Computed values

MgCu2Zn (P4/mmm)
functional: DFT-r2SCAN
atomic volume: 13.6 A^3/atom

tetragonal Ir<sub>2</sub>InSn (P4/mmm, No. 123)
functional: PET-OMAD-S (machine-learned potential)
atomic volume: 16.7 A^3/atom

tetragonal Co<sub>3</sub>CuAl<sub>2</sub> (P4mm, No. 99), +1.5% (001) biaxial strain
functional: DFT-HSE06
atomic volume: 12.8 A^3/atom

cubic Sc<sub>2</sub>CdGa (Fm-3m, No. 225)
functional: OFR2
atomic volume: 19.7 A^3/atom

cubic Sr<sub>3</sub>CeHg<sub>4</sub> (Im-3m, No. 229)
functional: DFT-PBEsol
atomic volume: 28.9 A^3/atom

trigonal LiPd<sub>2</sub>Cu<sub>9</sub> (P-3m1, No. 164)
functional: DFT-HSE06
atomic volume: 12.7 A^3/atom

tetragonal CsNaS (P4/nmm, No. 129)
functional: DFT-PBEsol
atomic volume: 29.4 A^3/atom
lab value: volume 30.43 Å³/atom (diffraction)

hexagonal Ga<sub>2</sub>TeS (P6<sub>3</sub>mc, No. 186), +2.4% (0001) biaxial strain
functional: r2SCAN+D3(BJ)
atomic volume: 26.8 A^3/atom